When Ba2CrNbO6 [Fm-3m, no. 225] is calculated with r2SCAN meta-GGA (remark: not the ground state), the net magnetic moment μ is 0.30 μB per atom.
We ran r2SCAN meta-GGA on melilite-type Ba2CuGe2O7 and found that its net magnetic moment μ is 0.08 μB per atom.
We ran HSE06 hybrid DFT on a (110)-oriented Rh3Co7 surface [Amm2, no. 38] (3.9 Å thin film) and found that its net magnetic moment μ is 1.80 μB per atom.
When β-YF3-type gadolinium trifluoride is calculated with TASK, the net magnetic moment μ is 1.75 μB per atom. Experimentally, GdF3 (Pnma) has a saturation moment per atom of 1.75 μB (powder, 2 K, VSM magnetometry).
When a (110)-oriented Fe3CoPt4 surface [P4/mmm, no. 123] (7.6 Å thin film) is calculated with r2SCAN meta-GGA, the net magnetic moment μ is 1.68 μB per atom.
We ran r²SCAN+SOC on a (001)-oriented Ir2Ni surface [Pnma, no. 62] (3.9 Å thin film) and found that its net magnetic moment μ is 0.55 μB per atom.
When Pu4AsP3 [Pm-3m] is calculated with r2SCAN meta-GGA, the net magnetic moment μ is 2.49 μB per atom.
When Fe3Co6Ni4Pd2 [Cm, no. 8] is calculated with r2SCAN meta-GGA, the net magnetic moment μ is 1.54 μB per atom.